Simulation summary

Formula & Symmetry & System & measured & Functional & Result \\
\hline
TaNO & C2/m, No. 12 & - & - & DFT-PBEsol & ΔH$_{f}$ -2.00 eV atom⁻¹ \\
sodium bismuth selenide (Na$_{3}$BiSe$_{3}$) & P2$_{1}$3, No. 198 & at 2 GPa & - & DFT-PBE & atomic volume 24.2 Å³/atom \\
aluminum gallium phosphide (AlGa$_{3}$P$_{4}$) & R3m, No. 160 & - & - & SevenNet-0 (machine-learned potential) & ΔH$_{f}$ -0.48 eV atom⁻¹ \\
GeSiO$_{4}$ & C2, No. 5 & at 6 GPa & - & GW (G₀W₀@PBEsol) & theoretical lowest direct band-gap energy E$_{dir}$ 7.264 eV \\
cubic HfO2 & Fm-3m & - & - & DFT-PBEsol & hole effective mass m$_{h}$* harmonically averaged over directions 0.716 mₑ \\
Al$_{2}$SeS & - & free-standing 2D crystal, in-plane strain: -2%, biaxial & - & DFT-PBE & total energy per atom referenced to zero strain 7.619 meV atom⁻¹; average in-plane stress σ$_{2D}$ (+ tensile, − compressive) -2.121 N/m \\
paraelectric lithium niobate & - & (0001) in-plane biaxial strain of +1.5% & unstrained LiNbO3 (R-3c): a = 5.138, c = 13.499 Å (diffraction); unstrained LiNbO3 (trigonal, R3c): density = 4.64 g/cm³ (X-ray density) & DFT-PBEsol & lattice constant a 5.257 Å; lattice constant c 13.50 Å; calculated density 4.560 g/cm^3; mean NN distance 1.992 Å; smallest first-neighbour distance of lithium 2.019 Å; largest Li–ligand distance in the first coordination shell 2.019 Å \\
ScInN2 & P-6m2 & - & - & DFT-PBEsol & calculated density 5.599 g/cm^3; mean NN distance 2.148 Å; lattice constant a 3.721 Å; lattice constant c 4.644 Å; avg. NN distance at the In site (5 neighbors) 2.218 Å \\